Compound; Symmetry; Case; Method; Remark; Result; lab value
Sr2OPo; P4/nmm; shear strain of +4.5% between the [001] and [110] directions; DFT-PBEsol; -; static dielectric constant ε0 14; -
argutite (GeO2); -; -; rigid-ion Morse (force field); -; V/N 9 Å^3/atom; volume 9.20 Å³/atom (diffraction)
BaAg2; P6/mmm; -; DFT-HSE06; -; lowest q = 0 optical phonon frequency ν_opt (minus sign if imaginary) 66.12 1/cm; -
BaNi2SbAs; I4mm; -; DFT-HSE06; without LO-TO splitting; maximum zone-center phonon frequency (no LO-TO splitting) 240 1/cm; -